Computed values

crystal; space group; case; functional; result; measured
titanium monosulfide (TiS); P-6m2; -; r²SCAN; formation energy per atom -1.65 eV atom⁻¹; TiS (NiAs type, P63/mmc): formation enthalpy = -271.96 kJ/mol (298 K)
Cu2NiW; Pmc21; -; r²SCAN; "ρ_calc 12.40 g/cc; energy relative to competing phases 66 meV atom⁻¹; cohesive energy (E_coh) 5.06 eV atom⁻¹; total density of states (TDOS) at EF 0.51 per eV per atom"; -
AgSbTeS; Pnma; -; vdW-DF3-opt2; net spin moment 0.00 μ_B/atom; -
RuZrF8; P-1; -; r2SCAN+rVV10; net spin moment 0.00 μ_B/atom; -
Be2V(PO4)2; P21/c; -; r2SCAN+U; K0 107 GPa; -
Cr5O12; R-3c; -; HSE; net spin moment 0.00 μ_B/atom; -
WZrS5; Pc; -; r2SCAN+rVV10; net spin moment 0.00 μ_B/atom; -
GaInNi2O5; Pbam; -; r2SCAN+U; volume per atom 10.1 Å^3/atom; -
Hg2Li10S7; Fmm2; -; HSEsol; "computed minimum direct band gap 3.69 eV; ρ_calc 3.46 g/cc; energy relative to competing phases 56 meV atom⁻¹"; -
Al4Pd3Fe; R3; -; r²SCAN; "ρ_calc 7.10 g/cc; cohesive energy (E_coh) 4.59 eV atom⁻¹; total density of states (TDOS) at EF 0.412 per eV per atom"; -
HfNi2BaO6; Pmm2; -; r2SCAN+U; formation energy per atom -2.30 eV atom⁻¹; -
WNbInN4; P3; -; r²SCAN; "ρ_calc 6.52 g/cc; energy relative to competing phases 113 meV atom⁻¹; cohesive energy (E_coh) 5.66 eV atom⁻¹; total density of states (TDOS) at EF 0.25 per eV per atom"; -
alpha-MnS; Fm-3m; -; r2SCAN+rVV10; formation energy per atom -1.09 eV atom⁻¹; formation enthalpy = -214 kJ/mol (298 K, thermochemical tables)
PtCuS2; P6222; -; r2SCAN+rVV10; "ρ_calc 8.13 g/cc; energy relative to competing phases 209 meV atom⁻¹; cohesive energy (E_coh) 4.30 eV atom⁻¹; total density of states (TDOS) at EF 0.51 per eV per atom"; -
TcSrO3; Pnma; -; HSE; volume per atom 12.3 Å^3/atom; -
PtGe2As4; P2/m; -; the learned potential PET-MAD, at its own relaxed structure and not DFT's; "mean atomic volume of the MLFF-optimized structure 22.19 Å^3/atom; E_f (MLIP energies, MLIP-relaxed geometries) -0.243 eV atom⁻¹; machine-learned force field energy above the hull of competing phases at MLFF-optimised geometries 37 meV atom⁻¹"; -
Ge6As2Te9; R3m; (10-14) slab; r2SCAN+rVV10; surface energy per unit area 0.25 J/m²; -
SiAs2Se5; C2; -; r2SCAN+rVV10; volume per atom 32.0 Å^3/atom; -
Ag2PdMo; P2/m; -; r²SCAN; formation energy per atom -0.03 eV atom⁻¹; -
Cu2TaSrAs3; P1; -; r²SCAN; net spin moment 0.00 μ_B/atom; -
MnTa2Mg; I4/mmm; -; r²SCAN; "max. atomic moment 3.66 μ_B; magnetic polarization J 0.00 T; absolute value of the spin polarization at EF 0.00 %"; -
BeCdSe2; Pna21; -; HSE; computed minimum direct band gap 2.87 eV; -
Na6Cd2O8; R3m; -; derived from G0W0 from HSE06; Eg(G0W0) − Eg(HSE06) 1.71 eV; -
Ti3Ta2N4; P-3m1; -; r²SCAN; net spin moment 0.00 μ_B/atom; -